{"formula": "HgF2", "sg": "No. 62", "case": "[100] axis strained uniaxially by +2%", "xc": "DFT (PBEsol)", "volume [Å³/atom]": 13.0, "experiment": "unstrained HgF2 (Fm-3m): volume 14.17 Å³/atom (diffraction)"}
{"formula": "HfTaPt10", "sg": "C2/m", "case": "-1% biaxial strain in the (001) plane", "xc": "r2SCAN meta-GGA", "volume [Å³/atom]": 15.6}
{"formula": "Mg3Sc3Au2", "sg": "P-62m", "xc": "optB88-vdW", "volume [Å³/atom]": 21.4}
{"formula": "NiTi", "sg": "P21/m", "xc": "MEAM (force field)", "remark": "doubtful: it relaxed to a cell whose proportions differ from the given one's by over 8%", "volume [Å³/atom]": 14.0, "experiment": "volume 13.70 Å³/atom (diffraction)"}
{"formula": "InMgPt", "sg": "No. 216", "xc": "MS-PBEl", "volume [Å³/atom]": 21.1}
{"formula": "Ba2SrSc", "sg": "P4mm", "xc": "r2SCAN+SOC", "volume [Å³/atom]": 49.5}
{"formula": "D022 Pd3Nb", "case": "(110) in-plane biaxial strain of -0.5%", "xc": "r2SCAN meta-GGA", "volume [Å³/atom]": 15.2, "experiment": "unstrained Pd3Nb (I4/mmm): volume 14.90 Å³/atom (diffraction)"}
{"formula": "ScFe2WN", "sg": "No. 123", "xc": "HSE06 hybrid DFT", "remark": "doubtful", "volume [Å³/atom]": 13.4}
{"formula": "PdSe", "sg": "No. 131", "xc": "DFT-LDA", "volume [Å³/atom]": 20.8, "experiment": "PdSe (P42/mbc): volume 19.50 Å³/atom (153 K, diffraction)"}
{"formula": "TiIr2Cu", "sg": "P4/mmm", "xc": "r2SCAN+SOC", "volume [Å³/atom]": 13.7}
{"formula": "In2BAl2Sb5", "sg": "Imm2", "xc": "DFT (PBEsol)", "volume [Å³/atom]": 28.5}
{"formula": "h-BN", "sg": "P63/mmc", "xc": "r2SCAN+rVV10", "volume [Å³/atom]": 8.8, "experiment": "volume 9.04 Å³/atom (diffraction)"}
{"formula": "Ca2AlTaO6", "sg": "Fm-3m", "xc": "r2SCAN+rVV10", "volume [Å³/atom]": 11.2}
{"formula": "B1 CdO", "xc": "r2SCAN meta-GGA", "volume [Å³/atom]": 13.0, "experiment": "volume 12.95 Å³/atom (diffraction)"}
{"formula": "Zn3Hg2S2Te3", "sg": "No. 44", "xc": "DFT (PBEsol)", "volume [Å³/atom]": 26.6}
{"formula": "In3Pd2", "sg": "No. 164", "case": "[0001] axis strained uniaxially by +1.2%", "xc": "BLYP", "volume [Å³/atom]": 22.9}
{"formula": "Ga3In3N4As2", "sg": "No. 156", "xc": "r2SCAN meta-GGA", "volume [Å³/atom]": 16.9}
{"formula": "AlCoNi", "sg": "No. 63", "xc": "r2SCAN meta-GGA", "volume [Å³/atom]": 11.5}
{"formula": "ZnAg3La4", "sg": "No. 123", "case": "pressurized to 8 GPa", "xc": "WC", "volume [Å³/atom]": 23.1}
{"formula": "SnIr3V2", "sg": "No. 123", "xc": "vdW-DF2", "volume [Å³/atom]": 16.8}
{"formula": "hexagonal Y2O3", "sg": "No. 164", "case": "[1-100] axis strained uniaxially by +0.75%", "xc": "DFT (PBEsol)", "volume [Å³/atom]": 13.3, "experiment": "unstrained Y2O3 (Ia-3): volume 14.90 Å³/atom (295 K, diffraction)"}
{"formula": "Mg2Li2SbAs", "sg": "No. 99", "xc": "PBEsol+D3", "volume [Å³/atom]": 21.3}
{"formula": "Sn4PbSeTe4", "sg": "No. 107", "case": "(100) in-plane biaxial strain of +1%", "xc": "DFT-LDA", "volume [Å³/atom]": 30.4}
{"formula": "zinc blende GaN", "sg": "No. 216", "case": "[111] axis strained uniaxially by +2.25%", "xc": "TM", "volume [Å³/atom]": 11.6, "experiment": "unstrained GaN (P63mc): volume 11.52 Å³/atom (diffraction)"}
{"formula": "ZnCN2", "sg": "No. 166", "case": "(11-20) in-plane biaxial strain of -0.8%", "xc": "vdW-DF-cx", "volume [Å³/atom]": 10.6, "experiment": "unstrained ZnCN2 (I-42d): volume 13.16 Å³/atom (293 K, diffraction)"}
{"formula": "Au4K6BrCl", "sg": "No. 139", "xc": "r2SCAN meta-GGA", "volume [Å³/atom]": 30.0}
{"formula": "Ag2HgSnTe4", "sg": "I-42m", "xc": "r2SCAN meta-GGA", "volume [Å³/atom]": 34.0}
{"formula": "CrZr2N", "sg": "No. 166", "xc": "r2SCAN+rVV10", "volume [Å³/atom]": 16.6}
{"formula": "In2ZnSr3", "sg": "No. 123", "xc": "SG4", "volume [Å³/atom]": 31.0}
{"formula": "WTa3Si2", "sg": "No. 42", "xc": "HSE12s", "volume [Å³/atom]": 15.5}
{"formula": "AgK3Cl4", "sg": "No. 65", "xc": "r2SCAN+D4", "volume [Å³/atom]": 27.8}
{"formula": "ScAuS2", "sg": "R3m", "xc": "DFT (PBEsol)", "volume [Å³/atom]": 19.8}